Computed values

Formula & Symmetry & Case & Theory & Remark & Result & experiment \\
\hline
monoclinic F6Na3Sc & - & +2% (001) biaxial strain & DFT-PBEsol & - & a 5.684 Å; lattice parameter b 5.928 Å; c-axis length 9.695 Å; volumetric mass density 2.816 g/cm³; mean nearest-neighbour (NN) spacing 2.107 Å; shortest Sc nearest-neighbour distance 2.017 Å & F6Na3Sc (P21/c): a = 5.602 Å (diffraction, on the paper's own axes); unstrained F6Na3Sc (β, P21/c): density 2.87 g/cm³ (X-ray density, X-ray diffraction) \\
TiZrHf$_2$O$_8$ & I$\bar{4}$2m, tetragonal & (001)-plane biaxial strain: +1% & DFT-PBE & - & a 5.096 Å; c-axis length 10.45 Å; volumetric mass density 7.638 g/cm³; mean nearest-neighbour (NN) spacing 1.993 Å; shortest Ti nearest-neighbour distance 1.869 Å; distance from Ti to its farthest first-shell neighbor 1.869 Å & - \\
Rb2NiAs2 & Cmcm & - & DFT-PBE & - & a 6.941 Å; lattice parameter b 14.43 Å; c-axis length 5.973 Å & - \\
Zn$_2$Cd$_2$S$_3$Se & P3m1, trigonal & (0001)-plane biaxial strain: -3% & DFT-PBEsol & - & a 3.875 Å; c-axis length 13.48 Å; volumetric mass density 5.027 g/cm³; mean nearest-neighbour (NN) spacing 2.393 Å; shortest Zn nearest-neighbour distance 2.292 Å; distance from Zn to its farthest first-shell neighbor 2.433 Å & - \\
Ba$_3$Eu$_3$C$_2$Bi$_2$ & P6$_3$/mmc, hexagonal & - & PBE+U & - & a 7.640 Å; c-axis length 12.85 Å & - \\
AlGa$_2$As$_3$ & Imm2, orthorhombic & (001)-plane biaxial strain: -0.75% & DFT (r2SCAN) & - & a 3.984 Å; lattice parameter b 11.94 Å; c-axis length 5.703 Å; volumetric mass density 4.788 g/cm³; mean nearest-neighbour (NN) spacing 2.447 Å; shortest Al nearest-neighbour distance 2.447 Å & - \\
K2AgCl3 & P-3m1 & - & DFT-PBEsol & - & a 4.225 Å; c-axis length 10.15 Å; volumetric mass density 3.094 g/cm³; mean nearest-neighbour (NN) spacing 2.926 Å & - \\
GaScY$_6$N$_8$ & C2/m, monoclinic & ε_[010] = +1.5%, uniaxial & DFT-PBEsol & - & a 21.78 Å; lattice parameter b 3.398 Å; c-axis length 5.835 Å; volumetric mass density 5.875 g/cm³; mean nearest-neighbour (NN) spacing 2.351 Å; shortest N nearest-neighbour distance 2.281 Å & - \\
CuAu-ordered Ga$_2$PAs & - & - & DFT-PBE & - & a 3.977 Å; c-axis length 5.624 Å; volumetric mass density 4.581 g/cm³; mean nearest-neighbour (NN) spacing 2.421 Å; shortest P nearest-neighbour distance 2.406 Å; distance from P to its farthest first-shell neighbor 2.406 Å & - \\
WNbO$_4$ & I$\bar{4}$m2, tetragonal & (001)-plane biaxial strain: +1.6% & DFT (r2SCAN) & - & a 4.050 Å; c-axis length 8.485 Å; volumetric mass density 8.131 g/cm³; mean nearest-neighbour (NN) spacing 2.025 Å; shortest Nb nearest-neighbour distance 2.025 Å; distance from Nb to its farthest first-shell neighbor 2.137 Å & - \\
AuCl & I4$_1$/amd, tetragonal & - & DFT-PBEsol & - & a 6.822 Å; c-axis length 8.486 Å; volumetric mass density 7.819 g/cm³ & a = 6.743, c = 8.694 Å (tetragonal), density 7.6 g/cm³ \\
NiBr$_2$ & R$\bar{3}$m, rhombohedral & - & PBE+D3(BJ) & - & a 3.639 Å; c-axis length 18.14 Å; volumetric mass density 5.232 g/cm³; mean nearest-neighbour (NN) spacing 2.528 Å; shortest Ni nearest-neighbour distance 2.528 Å; distance from Ni to its farthest first-shell neighbor 2.528 Å & a = 3.708 Å (CdCl2 type), density 5.1 g/cm³ \\
Ti2NbTa2C5 & R3m & -2% uniaxial strain along [1-100] & DFT-PBEsol & - & a 3.064 Å; c-axis length 38.17 Å; volumetric mass density 9.686 g/cm³; mean nearest-neighbour (NN) spacing 2.169 Å; shortest C nearest-neighbour distance 2.142 Å; distance from C to its farthest first-shell neighbor 2.217 Å & - \\
IrMnB$_2$P$_2$ & P1, triclinic & 6 GPa & DFT-PBEsol & doubtful: the cells may differ in a second way, such as a distortion that only some of them made, so their differences needn't come from the stated change & a 3.365 Å; lattice parameter b 4.057 Å; c-axis length 5.005 Å; volumetric mass density 8.344 g/cm³; mean nearest-neighbour (NN) spacing 2.079 Å; shortest Ir nearest-neighbour distance 2.137 Å & - \\
In$_5$Cu$_6$Ag & P3m1, trigonal & - & DFT (r2SCAN) & - & a 3.086 Å; c-axis length 25.78 Å; volumetric mass density 8.303 g/cm³; mean nearest-neighbour (NN) spacing 2.621 Å; shortest Ag nearest-neighbour distance 2.667 Å; distance from Ag to its farthest first-shell neighbor 3.086 Å & - \\
TiTaRu2 & P4/mmm & at 2 GPa & DFT-PBEsol & - & a 3.064 Å; c-axis length 6.234 Å; volumetric mass density 12.22 g/cm³; mean nearest-neighbour (NN) spacing 2.652 Å; shortest Ru nearest-neighbour distance 2.635 Å; distance from Ru to its farthest first-shell neighbor 3.237 Å & - \\